Within GGA-PBEsol, AgCu5 [R32] is found to have a lowest optical phonon at the zone centre (negative if imaginary) of 92.18 cm⁻¹.
Within PET-OMAD-S (machine-learned potential), Pt5PbGe [P4/mmm] is found to have an elastic constant C44 of 46.38 GPa, a Poisson's ratio (Hill average) of 0.382, a longitudinal speed of sound in a polycrystal of 3.774 km/s, a transverse speed of sound in a polycrystal of 1.647 km/s and an elastic Debye temperature of 217.0 K.
Within mBEEF, HfWTi3C5 [R3m] (remark: doubtful: it includes the strain energy of another functional's geometry) is found to have a formation energy of -0.75 eV per atom.
Within PET-OMat-S (machine-learned potential), YSc2AlN4 [C2/m] (remark: without LO-TO splitting) is found to have a highest zone-center phonon frequency of 651 cm⁻¹.
Within DFT-LDA, Ta4Pd3Pt [Fmm2] (remark: doubtful: it includes the strain energy of another functional's geometry) is found to have a formation energy of -0.37 eV per atom.
Within PET-OMAD-S (machine-learned potential), Sc2HfN3 [P-3m1] is found to have an elastic constant C44 of 175.7 GPa, a Poisson's ratio (Hill average) of 0.182, a longitudinal speed of sound in a polycrystal of 7.581 km/s, a transverse speed of sound in a polycrystal of 4.726 km/s and an elastic Debye temperature of 692.9 K.
CuAl2PS2 [I-4m2] was studied in r²SCAN, where its volume equals 19.0 Å³ per atom.
VPdS2 [P-6m2] was studied in MACE-MPA-0 (machine-learned potential), where its volume equals 16.3 Å³ per atom.
C2N2Se [Cmce] (P = 6 GPa) was studied in HSE06+D3(BJ), where its calculated band gap equals 4.11 eV.
AgAuI4 [C2/m] was studied in PBEsol+D3(BJ) (remark: doubtful: it includes the strain energy of another functional's geometry), where its formation energy equals -0.36 eV per atom.
TaWCN [P3m1] was studied in GGA-PBEsol, where its volume equals 10.6 Å³ per atom.
Within MACE-MPA-0 (machine-learned potential), CrS [P63/mmc] (remark: not the ground state) is found to have a volume of 14.3 Å³ per atom. Experimentally, it has a volume of 14.81 Å³/atom (diffraction).
Within r²SCAN, HfTa3 [Fm-3m] is found to have a bulk modulus of 173 GPa.
Within GGA-PBEsol, Ba4CaTe5 [R-3m] is found to have a formation energy of -1.75 eV per atom.
Within WC, Zn4STe3 [P3m1] (remark: doubtful: it includes the strain energy of another functional's geometry) is found to have a formation energy of -0.45 eV per atom.
Within r²SCAN, NaCl-type MgTe is found to have an onset of strong absorption (10 per μm) of 3.008 eV, a reflectance at 589 nm of 26.12 %, a refractive index at 589 nm of 3.091, an extinction coefficient at 589 nm of 0.000, a refractive index at 193 nm of 1.704 and an extinction coefficient at 193 nm of 2.777.
Within r²SCAN, Hf6CoGa2 [P-62m] (at 8 GPa) is found to have a volume of 17.9 Å³ per atom.
Within HSE, chalcopyrite AgAlSe2 is found to have a lattice constant a of 6.004 Å, a lattice constant c of 10.97 Å, a density of 4.917 g/cm³, a mean distance to the nearest neighbour of 2.465 Å, a shortest distance from Ag to its first shell of neighbours of 2.672 Å and a longest distance from Ag to its first shell of neighbours of 2.672 Å. Experiment gives it a = 5.968 Å and a density of 5.07 g/cm³ (chalcopyrite, X-ray).
Within MACE-MPA-0 (machine-learned potential), RbY2TlSe4 [P-6m2] is found to have a formation energy of -1.58 eV per atom.
Ge3SnSe2Te2 [P4/mmm] was studied in GGA-PBEsol, where its volume equals 25.2 Å³ per atom.
Within MACE-MPA-0 (machine-learned potential), Ru3Rh3Al2 [Pmmm] (remark: without LO-TO splitting) is found to have a highest zone-center phonon frequency of 225 cm⁻¹.
Within r²SCAN, Ba3HfMn2O9 [P-3m1] (shear strain of +4.5% between the [0001] and [11-20] directions) (remark: doubtful) is found to have a mean electron effective mass of 0.61 electron masses.
TaNb2N3 [R32] was studied in GGA-PBEsol, where its calculated band gap equals 0.00 eV.
RbLiTeBr4Cl2 [C2] was studied in HSE, where its calculated smallest direct gap equals 3.452 eV.
Within r²SCAN, Mg3PtPd8 [R-3m] is found to have a density of states within about 0.4 eV of the Fermi level of 0.598 states/eV per atom, a shear modulus (Hill average) of 31.10 GPa, a Young's modulus (Hill average) of 86.86 GPa, an elastic constant C11 of 207.4 GPa, an elastic constant C12 of 116.2 GPa and an elastic constant C13 of 93.54 GPa.
Within mBEEF, RbKCdO2 [I4mm] ((001)-plane biaxial strain: +1.5%) is found to have an energy relative to the unstrained cell of 1.068 meV/atom and a mean in-plane stress, positive in tension of 0.591 GPa.
CaMg2CdTe3Se [Fmm2] was studied in r²SCAN, where its energy relative to the Immm order equals 20.39 meV/atom.
Within mBEEF, TaNi7 [I4/mmm] (remark: doubtful: it includes the strain energy of another functional's geometry) is found to have a formation energy of -0.13 eV per atom.
W2V2SSe7 [P3m1] was studied in DFT-LDA, where its net magnetic moment equals 0.09 μB per atom.
Within GGA-PBEsol, Hf2CrSi2 [C2/m] is found to have a formation energy of -0.69 eV per atom.
Within HSE, SrGeP2O8 [C2/m] (-1.2% biaxial strain in the (001) plane) is found to have an onset of strong absorption (10 per μm) of 7.805 eV, a reflectance at 589 nm of 5.899 %, a refractive index at 589 nm of 1.642, an extinction coefficient at 589 nm of 0.000, a refractive index at 193 nm of 1.796 and an extinction coefficient at 193 nm of 0.000.
Within GGA-PBEsol, HgMg3S4 [R3m] is found to have a mean electron effective mass of 0.18 electron masses.